orthorhombic NbTa2Si (#40) (+0.5% biaxial strain in the (010) plane) was studied in HSE, where its volume equals 17 Å³/atom.
Within MACE-MPA-0 (machine-learned potential), rhombohedral Mo6Ta (#166) is found to have a volume of 16 Å³/atom.
tetragonal In4CsI5 (#87) was studied in PET-OMAD-S (machine-learned potential), where its volume equals 42 Å³/atom.
Within r²SCAN, tetragonal ordered CdS0.75Se0.25 (#139) (+1% uniaxial strain along [100]) is found to have a volume of 21 Å³/atom.
When unstrained HfO2 (P21/c) is measured, the volume is 11.53 Å³/atom (diffraction). tetragonal HfO2 (#137) (-2.4% biaxial strain in the (100) plane) was studied in GGA-PBEsol, where its volume equals 11 Å³/atom.
Zn3Se2Te (Imm2) was studied in Stillinger-Weber (force field), where its volume equals 25 Å³/atom.
Within PET-OMat-S (machine-learned potential), cubic GaGd3C (#221) is found to have a volume of 24 Å³/atom.
Within GGA-PBEsol, trigonal Sn2CaSe3 (#164) is found to have a volume of 26 Å³/atom.
tetragonal SnNi2Pd (#123) was studied in PET-OMat-S (machine-learned potential), where its volume equals 14 Å³/atom.
Within r²SCAN, cubic ordered Ta0.5Nb0.5Cr2 (#216) is found to have a volume of 14 Å³/atom.
trigonal Mg2SrAsSb (#156) was studied in GGA-PBEsol, where its volume equals 27 Å³/atom.
Within LDA, trigonal CdSr2I6 (#162) (at 1.5 GPa) is found to have a volume of 37 Å³/atom.
Within r²SCAN, orthorhombic Pd2Nb5Hf (#71) is found to have a volume of 18 Å³/atom.
triclinic ordered Mg0.5Zn0.5Se0.5S0.5 (#1) was studied in PET-MAD-S 1.6 (machine-learned potential), where its volume equals 22 Å³/atom.
NaCuF6 (R-3m) (at 1.5 GPa) was studied in r²SCAN, where its volume equals 11 Å³/atom.
In experiments on CsI (Pm-3m), the volume is 47.62 Å³/atom (diffraction). Within r²SCAN, cubic CsI (#225) is found to have a volume of 59 Å³/atom.
tetragonal Zn2PtTa (#99) was studied in vdW-DF2, where its volume equals 17 Å³/atom.
Within AM05, monoclinic In3SbS3 (#8) is found to have a volume of 32 Å³/atom.
L12 TiAl3 (Pm-3m) (+0.5% uniaxial strain along [110]) was studied in GGA-PBEsol, where its volume equals 15 Å³/atom.
Within GGA-PBEsol, tetragonal PdRh2Sb (#139) is found to have a volume of 15 Å³/atom.
In experiments on ZnGeAs2 (I-42d), the volume is 22.40 Å³/atom (diffraction). orthorhombic ZnGeAs2 (#33) was studied in SG4, where its volume equals 22 Å³/atom.
Within r2SCAN+rVV10, trigonal ordered HfS0.75Se0.75Te0.5 (#156) is found to have a volume of 26 Å³/atom.
Experimentally, SnO2 (P42/mnm) has a volume of 11.92 Å³/atom (diffraction). tetragonal SnO2 (#137) was studied in r2SCAN+rVV10, where its volume equals 11 Å³/atom.
rhombohedral TaLaSrBaO6 (#146) was studied in MACE-MPA-0 (machine-learned potential), where its volume equals 16 Å³/atom.
Within GGA-PBEsol, rhombohedral SnZnAsSb (#160) is found to have a volume of 28 Å³/atom.
cubic AlCoMnTa (#216) (at 3 GPa) was studied in PET-OMat-S+D3(BJ) (machine-learned potential), where its volume equals 13 Å³/atom.
ZrTiTe4 (C2/m) was studied in HSE06+D3(BJ), where its volume equals 26 Å³/atom.
Zr3PtCu2Al3 (P-62m) was studied in rMS-RPBEl, where its volume equals 17 Å³/atom.
Within HSE12s, hexagonal Zn2Ti6C (#189) is found to have a volume of 15 Å³/atom.
As measured, GaAgSe2 (I-42d) has a volume of 24.42 Å³/atom (diffraction). tetragonal GaAgSe2 (#115) was studied in PET-MAD-S 1.6 (machine-learned potential), where its volume equals 25 Å³/atom.
Within rMS-RPBEl, hexagonal Al3Ti4 (#191) is found to have a volume of 17 Å³/atom.
Within GGA-PBEsol, K2Li2ZrTe4 (C222) is found to have a volume of 33 Å³/atom.